First-principles data

tetragonal CoRe4Si [No. 97] | r²SCAN | volume: 13.4 Å³ per atom
monoclinic Cu4Na5O9 [No. 12] | r²SCAN | volume: 11.6 Å³ per atom
tetragonal Ti2La2BaO7 [No. 139] | r²SCAN | volume: 13.5 Å³ per atom
Sc2WO5 [C2/c] | r2SCAN+U | volume: 12.1 Å³ per atom
monoclinic Cu6KAs3 [No. 8] | r²SCAN | volume: 18.8 Å³ per atom
Y4Ge2BrCl3 [Pmm2] | HSEsol | volume: 27.2 Å³ per atom
tetragonal Mg4BaGeAs2 [No. 123] | r²SCAN | volume: 24.4 Å³ per atom
orthorhombic LuPbRbF6 [No. 36] | GGA-PBE | volume: 16.4 Å³ per atom
trigonal BeNi9Ta2 [No. 164] | GGA-PBEsol | volume: 11.2 Å³ per atom
cubic FeZrPo [No. 216] | r²SCAN | volume: 19.9 Å³ per atom
orthorhombic SnRb2O3 [No. 63] | r2SCAN+rVV10 | volume: 18.8 Å³ per atom
A15 V3Sb | GGA-PBE | volume: 15.0 Å³ per atom; vs experimental value: volume 14.71 Å³/atom (diffraction)